Computed values

With PBE, we obtain for tetragonal Pb4HgPd [I422] (+2% uniaxial strain along [001], other dimensions held) a density of states within about 0.2 eV of the Fermi level of 0.422 states/eV per atom, an energy relative to the unstrained cell of 2.382 meV/atom and a uniaxial stress, positive in tension of 1.417 GPa. Experiment gives unstrained AlTlF4 (I4/mcm) a volume of 14.11 Å³/atom (diffraction). Calculations on tetragonal AlTlF4 [I4/mcm] (-0.75% biaxial strain in the (110) plane) with PET-OMat-S (machine-learned potential) yield a volume of 14.4 Å³ per atom.